Computed values

[DFT (r2SCAN)] LaPd2GeSb (P4/nmm), (110) surface, 6.7 Å film: surface energy per unit area = 1.2 J m⁻²
[hybrid DFT (HSE06)] BaCoSO (P21/m): calculated largest spacing between adjacent energy levels near the Fermi level = 3.176 eV, calculated HOMO-LUMO gap = 3.176 eV, largest atomic spin magnetic moment = 2.471 μ_B [experimental value: BaCoSO (Cmcm): band gap 1.3 eV (single crystal, 295 K, optical conductivity from reflectance), ordered moment 2.75 μB (for Co, at 3.5 K, by neutron diffraction, on a powder)]
[SevenNet-0 (machine-learned potential)] AgCu2VSe4 (P-42m), neutral antisite Ag on the vanadium sublattice, 32-atom supercell, referenced to the pure elements: E_form = 3.4 eV
[DFT (PBEsol)] TiTaMo3(100) surface (Fmm2), film thickness 9.5 Å: work function φ = 3.9 eV
[DFT (PBEsol)] Fe2Ge3 (P-4c2), substitutional Bi impurity at the Ge site (5-fold site), 1-in-24 replacement (remark: doubtful: the moment doesn't fit the electron count, so bands are partly filled on this k-mesh): net spin magnetisation per cell = 0.824 μ_B, largest atomic spin magnetic moment = 0.167 μ_B
[DFT (PBEsol)] CaYSe2 (P4/mmm), substitutional Na impurity at the Ca site, 1-in-8 replacement: DOS near EF (about ±0.4 eV) = 0.269 states/eV per atom
[DFT (r2SCAN)] Ba2CdTe3 (Pnma): lattice constant a = 9.938 Å, lattice constant b = 4.794 Å, c-axis length = 19.30 Å [experimental value: a = 9.841, b = 4.75, c = 19.101 Å (293 K, diffraction, on the paper's own axes)]
[hybrid DFT (HSE06)] Ru3Al2B2 (Cmmm) (remark: doubtful: it includes the strain energy of another functional's geometry): formation energy from the elements = -0.6 eV atom⁻¹
[DFT (PBEsol)] hexagonal Laves phase TaV2(10-10) surface, film thickness 13.1 Å: surface energy per unit area = 3.0 J m⁻²
[PET-OMAD-S+D3(BJ) (machine-learned potential)] Zn2In2S5 (R3m), isolated sheet, 1-layer slab: cleaving energy = 1.0 J m⁻²
[rVV10] InSbS (C2/m), substitutional O impurity at the S site, 1-in-12 replacement: ΔE_sub = -1.0 eV
[PET-OMat-S (machine-learned potential)] Zr3Ti3Ge2Si (P-62m): bulk modulus = 126 GPa
[DFT (r2SCAN)] Sc3Zr2Co2 (C2/m), (001) surface, 14.9 Å film: work function φ = 2.7 eV
[GAM] Ti3Cu6Al (Amm2): DOS near EF (about ±0.4 eV) = 0.701 states/eV per atom, spin polarization around the Fermi energy = 0.25 %, largest atomic spin magnetic moment = 0.329 μ_B
[hybrid DFT (HSE06)] CoNi2B(110) surface (Cmcm), film thickness 5.2 Å (remark: doubtful: the cells may be in different spin or electronic states, so their differences needn't come from the stated change): total magnetic moment per atom = 0.7 μB/atom
[DFT (r2SCAN)] BaMg4Pd (Pmma), neutral antisite Mg on the Pd sublattice, 24-atom supercell, referenced to the pure elements: E_form = 2.2 eV
[r2SCAN+D3(BJ)-ATM] In2VO5(001) surface (Cmcm), film thickness 10.3 Å: conduction band minimum below the vacuum level = 4.5 eV
[DFT (PBEsol)] BaNiSn(001) surface (P2_13), film thickness 10.3 Å: calculated Eg = 0.0 eV
[DFT (PBEsol)] LaPd7As2 (I4/mmm): volume per atom = 17 Å^3/atom
[HSE06+D3] Ga2TeS (C2/m), isolated sheet, 2 ML: calculated direct band gap = 1.874 eV, reciprocal of the direction-averaged inverse hole effective mass = 2.453 m_0
[HSEsol] Ti4N3 (Cmmm), neutral Ti vacancy defect (4-fold site), supercell of 28 atoms: DOS near EF (about ±0.4 eV) = 0.293 states/eV per atom
[DFT (r2SCAN)] Au2Cu13 (P-1): formation energy from the elements = 0.0 eV atom⁻¹
[DFT (r2SCAN)] TiNbSi4 (C2/m), neutral Nb vacancy defect, 36-atom supercell, referenced to the pure elements: E_form = 1.8 eV
[DFT (r2SCAN)] Au3In2Bi2 (C2/m): lattice constant a = 14.60 Å, lattice constant b = 4.185 Å, c-axis length = 5.800 Å, ρ = 11.62 g cm⁻³, mean distance to the closest neighbouring atom = 2.840 Å, cell angle beta (conventional cell) = 92.51 deg
[HISS] BaAu2GaAl(100) surface (P4/nmm), film thickness 6.9 Å: calculated Eg = 0.0 eV
[r2SCAN+D3(BJ)] Ba3MoO6 (C2/m), (010) surface, 12.1 Å film (remark: doubtful: the cells may differ in a second way, such as a distortion that only some of them made, so their differences needn't come from the stated change): calculated Eg = 2.7 eV
[DFT (r2SCAN)] Cu3Nb2O8(001) surface (P-1), film thickness 17.3 Å (remark: not the ground state): surface energy per unit area = 1.0 J m⁻²
[mBEEF] ZnIn2SnO6 (R3), neutral Sn interstitial, 40-atom cell, from the pure elements (remark: doubtful: it includes the strain energy of another functional's geometry): E_form = 6.7 eV
[DFT (PBEsol)] Ir3Ge (I4/mcm): volume per atom = 14 Å^3/atom
[hybrid DFT (HSE06)] Pb2CdS2Se (P1), substitutional P impurity at the Se site, 1-in-5 replacement: calculated largest spacing between adjacent energy levels near the Fermi level = 0.865 eV, calculated HOMO-LUMO gap = 0.000 eV
[HISS] V3PN (Cmcm), (110) surface, 8.8 Å film: DOS near EF (about ±0.2 eV) = 0.454 states/eV per atom
[r2SCAN+rVV10] pyrite-type PbO2, substitutional Mn impurity at the Pb site, 1-in-8 replacement: net spin magnetisation per cell = 3.002 μ_B, largest atomic spin magnetic moment = 2.730 μ_B